First-principles data

With r2SCAN meta-GGA, we obtain for Al₂Ga₃P₄Sb (space group Imm2) (ε_biax = +1.5% in the (001) plane) a V/N of 22.3 Å^3/atom. Calculations on Fe9Co2Ni (space group P4/mmm) with SevenNet-0 (machine-learned potential) yield a V/N of 11.6 Å^3/atom. Calculations on Zr₂HfS₃Te₃ (space group Cm) with r2SCAN+D3(BJ) yield a V/N of 26.9 Å^3/atom. Calculations on La2ScAlO6 (space group P-6m2) with r2SCAN meta-GGA yield a V/N of 17.6 Å^3/atom. With r2SCAN meta-GGA, we obtain for chalcopyrite CdSnAs2 (space group I-42d) (+1% uniaxial strain along [100]) a V/N of 28.5 Å^3/atom. With r2SCAN meta-GGA, we obtain for NiFe₂B (space group I4̄) (uniaxial strain ε = +4.5% along [100]) (remark: doubtful: the cells may differ in a second way, such as a distortion that only some of them made, so their differences needn't come from the stated change) a V/N of 9.7 Å^3/atom. Experiment gives CO2 (Pa-3) a volume of 14.82 Å³/atom (150 K, diffraction). Calculations on CO₂ (carbon dioxide) (space group P4₂/mnm) (starting from the P41212 structure) with r2SCAN+D4 yield a V/N of 14.0 Å^3/atom. Calculations on Al3NiCu2 (space group P4mm) with PET-OMat-S (machine-learned potential) yield a V/N of 13.0 Å^3/atom. With PET-OMat-S (machine-learned potential), we obtain for Zn₂Sc₂SiGe (space group P6̄m2) a V/N of 17.1 Å^3/atom. With GGA-PBEsol, we obtain for Ag₃RuNb₂ (space group P6₃/mmc) a V/N of 16.8 Å^3/atom. With SevenNet-l3i5 (machine-learned potential), we obtain for Zn₂AgMgSe₄ (space group Fmm2) a V/N of 25.2 Å^3/atom. Calculations on Zn₂Ag₂Sr₃P₄ (space group P3̄m1) with r2SCAN meta-GGA yield a V/N of 22.3 Å^3/atom. With GGA-PBEsol, we obtain for Ga₄CuPd₃La₂ (space group P4̄m2) (uniaxial strain ε = -1.6% along [100]) a V/N of 18.8 Å^3/atom. With SevenNet-0 (machine-learned potential), we obtain for Cd₂PbSeTe₂ (space group P3m1) a V/N of 37.1 Å^3/atom. With GGA-PBEsol, we obtain for Zn₂HgMgTeSe₃ (space group Cc) a V/N of 26.2 Å^3/atom. Calculations on C₂₄F₁₆N₂ (space group P2₁/c) with SevenNet-l3i5+D3(BJ) (machine-learned potential) yield a V/N of 12.1 Å^3/atom. Calculations on NiZn₂Ag₃Na₃O₆ (space group P31m) with PET-OMat-S (machine-learned potential) yield a V/N of 13.9 Å^3/atom. Calculations on La₂S₂Te (space group R3m) with rev-vdW-DF2 yield a V/N of 31.5 Å^3/atom. As measured, MnCuO2 (C2/m) has a volume of 11.38 Å³/atom (diffraction). With r2SCAN meta-GGA, we obtain for MnCuO₂ (space group P1̄) a V/N of 11.5 Å^3/atom. Calculations on MoTa₂W₆Nb₃ (space group Immm) (at p = 3 GPa) with HISS yield a V/N of 16.2 Å^3/atom. Calculations on ZnAg₂Au₃ (space group Cmmm) (uniaxial strain ε = -0.5% along [100]) with PET-MAD-S 1.6 (machine-learned potential) yield a V/N of 17.0 Å^3/atom. Measurements on CrN (Fm-3m) find a volume of 8.92 Å³/atom (diffraction). Calculations on CrN (space group P-6m2) with r2SCAN meta-GGA yield a V/N of 8.0 Å^3/atom. Calculations on Fe₂YLaCSi₂ (space group Cm) (uniaxial strain ε = -2.4% along [010]) with GGA-PBEsol yield a V/N of 15.9 Å^3/atom. When unstrained Ti3La4O12 (R-3) is measured, the volume is 12.33 Å³/atom (diffraction). Calculations on Ti₃La₄O₁₂ (space group R3̄) (ε_biax = +1.6% in the (0001) plane) with r2SCAN meta-GGA yield a V/N of 12.6 Å^3/atom.